Simulation summary

monoclinic Sn4SSe2Te (#8) | r2SCAN+rVV10 (remark: doubtful: it includes the strain energy of another functional's geometry) | enthalpy of formation -0.40 eV/atom
rhombohedral niobium vanadium gallium germanide (Nb3V3GaGe) (#146) | PET-OMAD-S (machine-learned potential) | mean atomic volume 14.9 A^3/atom
orthorhombic molybdenum tin sulfide (MoSnS4) (#65), at 3 GPa | LAK | average DOS within approximately ±0.2 eV of the Fermi level 0.413 states/eV per atom
cubic rhenium nickel silicide (ReNi2Si) (#225) | DFT-PBEsol (remark: without LO-TO splitting) | highest optical phonon frequency at Γ 244 cm^-1
RuNiGe4 (R-3m), +2% biaxial strain in the (10-10) plane, other dimensions held | DFT-PBEsol | calculated E_g 0.00 eV
ScBi2FeO6 (R3), +3% biaxial strain in the (0001) plane | revPBE | hole effective mass (harmonic mean over directions) 3.372 m₀ | largest single-site spin moment (m_max) 3.906 μ_B
tetragonal Ru-Ni-Al compound RuNiAl2 (#123), under biaxial strain of +2% in the (001) plane | PET-OMat-S (machine-learned potential) (remark: without LO-TO splitting) | highest optical phonon frequency at Γ 396 cm^-1
monoclinic Ge2Sb2Te5 (#8), biaxially strained by -3% in the (001) plane, cell otherwise fixed | DFT (LDA) | calculated E_g 0.00 eV; vs expt.: unstrained Ge2Sb2Te5 (alloy, P-3m1): optical gap 0.5 eV (optical absorption edge)